Calculated properties

Task: estimate the r2SCAN+rVV10 result for monoclinic Cs2KYBr6 (space group P21/c).
Answer: theoretical bandgap energy 4.59 eV

Q: What does r2SCAN give for tetragonal CaZn2Al2 (space group I4/mmm)?
A: The formation energy is -0.34 eV per atom.

Q: What does r2SCAN+rVV10 give for monoclinic ReO3Br (space group Cm)?
A: The crystallographic density Dx is 5.67 g/cm^3, the E_hull (compound itself excluded from the hull) is 135 meV/atom and the cohesive energy is 4.89 eV per atom.

Q: What does PBEsol+DMFT at 1200 K with a fixed double counting, paramagnetic give for full-Heusler Co2MnGe (double counting: fixed, kelvin: 1200)?
A: The charge gap of the paramagnetic DMFT solution is 0.0 eV, the maximum single-axis long-lived local moment of the paramagnetic phase from DMFT is 3.3 μ_B and the largest instantaneous local magnetic moment along one axis from DMFT is 3.47 μ_B.
Experiment gives Co2MnGe (L21 Heusler, Fm-3m) a band gap of 0 eV (metallic, no gap).

Task: estimate the r2SCAN result for orthorhombic MoCo2B4 (space group Immm).
Answer: magnetization M 0.00 Bohr magnetons per atom

Task: estimate the r2SCAN with spin-orbit coupling result for tetragonal AgPbSF (space group P4bm).
Answer: valley splitting at the valence band maximum (r2SCAN) 0.000 meV

Q: What does r2SCAN+U give for KFe2O3 (space group P21/m) (remark: the magnetic order is undecided)?
A: The magnetization M is 0.17 Bohr magnetons per atom.

Q: What does LDA against the same structure give for trigonal Zn(OH)F (zinc hydroxide fluoride) (space group P3m1) (compare: structure)?
A: The LDA energy relative to the lower-energy structure reported for its trial is 53 meV/atom.

Task: estimate the PBE result for Cs2Au2Hg (space group P-4m2).
Answer: theoretical smallest direct gap 1.13 eV

Q: What does r2SCAN give for NaBeAs (space group P-6m2)?
A: The theoretical bandgap energy is 0.89 eV.

Task: estimate the PBEsol+DMFT at 600 K, paramagnetic result for O3-potassium chromium disulfide (double counting: following, kelvin: 600).
Answer: PM-phase electronic gap within DMFT 1.6 eV, maximum single-axis long-lived local moment of the paramagnetic phase from DMFT 3.1 μ_B and largest instantaneous local magnetic moment along one axis from DMFT 3.34 μ_B

Task: estimate the r2SCAN result for tetragonal K3VO4 (tripotassium orthovanadate) (space group I-42m).
Answer: formation energy -2.30 eV per atom

Q: What does r2SCAN+U give for K2NiMnCl6 (space group P21/c)?
A: The formation energy is -1.70 eV per atom.

Q: What does r2SCAN give for LuSc2Hf6 (space group R3m)?
A: The crystallographic density Dx is 10.50 g/cm^3, the E_hull (compound itself excluded from the hull) is 39 meV/atom, the cohesive energy is 5.58 eV per atom and the N(EF) is 0.90 per eV per atom.

Task: estimate the r2SCAN+rVV10 result for trigonal TlZnBr4 (space group P-3).
Answer: formation energy -0.82 eV per atom

Task: estimate the HSE06 result for monoclinic ordered ZnI1.5Br0.5 (space group C2).
Answer: theoretical bandgap energy 4.02 eV